{"formula": "Al6Fe5", "sg": "No. 139", "case": "(001)-oriented surface", "xc": "r2SCAN", "work function φ [eV]": 3.44}
{"formula": "O8ThW2", "sg": "No. 15", "case": "temperature: 300", "xc": "PBEsol", "phonon thermal conductivity κph in the best heat-conducting direction at 300 K (Boltzmann transport, PBEsol functional) [W/m·K]": 1.08, "average lattice thermal conductivity of the isotopically pure crystal at 300 K (BTE, PBEsol) [W/m·K]": 0.90, "four-phonon scattering fraction for heat-carrying phonons at 300 K (BTE, PBEsol) [%]": 39.8, "phonon mean free path at 50% cumulative lattice thermal conductivity at 300 K (BTE, PBEsol) [nm]": 1.6, "κL along a at 300 K (PBEsol, phonon BTE) [W/m·K]": 0.92, "κL along b at 300 K (BTE, PBEsol) [W/m·K]": 0.77}
{"formula": "Th5Sc3", "sg": "P4/mmm", "xc": "r2SCAN", "bulk modulus K [GPa]": 56}
{"formula": "Al12Pd7Y2", "sg": "No. 174", "xc": "r2SCAN", "resistivity scaling figure of merit ρ0 × λ [10⁻¹⁶ Ω m²]": 26.8, "(ρλ)_min (best transport axis) [10⁻¹⁶ Ω m²]": 12.3, "ρλ figure of merit along the least favorable axis [10⁻¹⁶ Ω m²]": 65.2, "current spin polarization P (majority minus minority) [%]": 0.00}
{"formula": "B3Ca5FO9", "sg": "No. 8", "xc": "r²SCANh", "cell volume per atom [Å³/atom]": 12.5, "experiment": "volume = 12.59 Å³/atom (diffraction)"}
{"formula": "Cu3NdS3", "sg": "No. 162", "xc": "HSE06", "high-frequency dielectric constant ε∞": 7.69, "lowest optical phonon frequency at Γ [1/cm]": 74, "top of the phonon spectrum at Γ with the LO–TO correction applied [1/cm]": 328}
{"formula": "Ba4C2CuLiO10", "sg": "No. 121", "xc": "AMSET (on r²SCAN's bands)", "μe in the photodiode [cm² V⁻¹ s⁻¹]": 2.6, "photodiode hole mobility μh [cm² V⁻¹ s⁻¹]": 1.9}
{"formula": "CuLaSTe", "sg": "No. 14", "xc": "r2SCAN", "magnetization M [μB/atom]": 0.00}
{"formula": "Ho2Co15Ni2", "sg": "R-3m", "xc": "r²SCAN+DMFT at 600 K with a fixed double counting, paramagnetic, from the conductivity under 0.5 eV", "ħω_p (DMFT, σ(ω) integrated from 0 to 0.5 eV) [eV]": 5.22}
{"formula": "Cu2MgPd6", "sg": "No. 136", "xc": "r2SCAN", "bulk resistivity at room temperature [micro-ohm cm]": 9.1}
{"formula": "B3Mo2NiW", "sg": "No. 63", "xc": "r2SCAN", "mass density [g/cc]": 10.80, "energy relative to competing phases [meV per atom]": 1, "cohesive energy per atom [eV atom⁻¹]": 6.56, "total density of states (TDOS) at EF [per eV per atom]": 0.33}
{"formula": "LiPt", "sg": "P-6m2", "xc": "r²SCAN+rVV10", "mass density [g/cc]": 12.48, "energy relative to competing phases [meV per atom]": -70, "cohesive energy per atom [eV atom⁻¹]": 4.47, "total density of states (TDOS) at EF [per eV per atom]": 0.28}
{"formula": "Ag2S2Se2SiZn", "sg": "No. 5", "xc": "r2SCAN", "lattice contribution to the thermal conductivity along a at 300 K (Boltzmann transport, r2SCAN functional) [W/m·K]": 0.60, "lattice contribution to the thermal conductivity along b at 300 K (Boltzmann transport, r2SCAN meta-GGA) [W/m·K]": 0.65, "c-axis lattice thermal conductivity at 300 K from the Boltzmann transport equation with r2SCAN [W/m·K]": 0.75, "κ-weighted median phonon MFP (r2SCAN, BTE, 300 K) [nm]": 4.8, "isotopically pure average lattice thermal conductivity at 300 K (r2SCAN, BTE) [W/m·K]": 0.67, "relative weight of four-phonon processes in the scattering of heat-conducting phonons at 300 K (r2SCAN Boltzmann transport) [%]": 30.0}
{"formula": "Dy2Tl", "sg": "No. 59", "xc": "r2SCAN", "modulus of elasticity in shear [GPa]": 28, "Young's modulus [GPa]": 73}
{"formula": "B2K3O6Sc", "sg": "No. 164", "xc": "r²SCAN0", "magnetization M [μB/atom]": 0.00}
{"formula": "Ba2LaPt", "sg": "No. 129", "xc": "r²SCAN+rVV10", "mass density [g/cc]": 5.62, "energy relative to competing phases [meV per atom]": 22, "cohesive energy per atom [eV atom⁻¹]": 4.30, "total density of states (TDOS) at EF [per eV per atom]": 0.54}
{"formula": "T2-MgAl2C2", "sg": "P-3m1", "xc": "r2SCAN", "bulk modulus K [GPa]": 143}
{"formula": "Ti3OsB4", "sg": "Pmmm", "xc": "r2SCAN", "magnetization M [μB/atom]": 0.00}
{"formula": "γ-O9S3", "case": "(121)-oriented surface", "xc": "r²SCAN+rVV10", "γ_surf [J/m2]": 0.14}
{"formula": "P2Sc3Te", "sg": "No. 194", "xc": "r2SCAN", "theoretical band gap [eV]": 0.00}
{"formula": "Bi4Sc5Se", "sg": "No. 139", "xc": "Allen and Dynes's formula (on r²SCAN's linear response, with PBEsol's spin-orbit correction)", "superconducting critical temperature Tc from the isotropic Eliashberg equations [K]": 0.3, "intrinsic coherence length ξ0 (r²SCAN, SOC-corrected where applicable) [nm]": 1300}
{"formula": "Pd4AuB", "sg": "C2/m", "xc": "r²SCAN with the coupling to phonons", "r2SCAN Sommerfeld coefficient [mJ/(mol K²)]": 4.54}
{"formula": "Ag2O7W2", "sg": "No. 2", "xc": "r²SCAN+rVV10", "cell volume per atom [Å³/atom]": 13.3, "experiment": "volume = 13.88 Å³/atom (diffraction)"}
{"formula": "PdV2O6", "sg": "P-1", "xc": "r²SCAN+U", "mass density [g/cc]": 4.07, "energy relative to competing phases [meV per atom]": 9}
{"formula": "wurtzite BeO", "sg": "P63mc", "case": "(11-20) surface", "xc": "r2SCAN", "γ_surf [J/m2]": 1.62}
{"formula": "Ag2GaBS4", "sg": "I-4", "xc": "derived from AMSET without the carriers' screening of phonons (r²SCAN's bands fitted to HSE06's, with spin-orbit coupling), and from the phonons' Boltzmann equation (r²SCAN+rVV10)", "maximum p-type thermoelectric figure of merit at 600 K (κL scaled from 300 K)": 0.92}
{"formula": "Ga3PdSc3", "sg": "No. 12", "xc": "r2SCAN", "mass density [g/cc]": 5.63, "energy relative to competing phases [meV per atom]": 15, "cohesive energy per atom [eV atom⁻¹]": 4.29, "total density of states (TDOS) at EF [per eV per atom]": 0.49}
{"formula": "Pt3Rh13", "sg": "No. 38", "xc": "PBEsol", "magnetization M [μB/atom]": 0.00}
{"formula": "Ag2Se4SiZn", "sg": "No. 7", "xc": "HSE06", "theoretical smallest direct gap [eV]": 2.08, "theoretical band gap with SOC [eV]": 2.00}
{"formula": "Cu7Ni", "sg": "No. 225", "xc": "r²SCAN, with independent particles", "k (film, λ = 193 nm)": 1.72, "film refractive index at 193 nm": 1.09, "film thickness required to reach an optical density of 3 at 193 nm [nm]": 65}
{"formula": "Al2CuSe4", "sg": "No. 121", "xc": "isotropic Eliashberg theory in r²SCAN", "isotropic Eliashberg Tc (r2SCAN, SOC-corrected where applicable) [K]": 0.0}
{"formula": "As4SiSnZn2", "sg": "No. 82", "xc": "r²SCANh", "theoretical band gap [eV]": 1.51}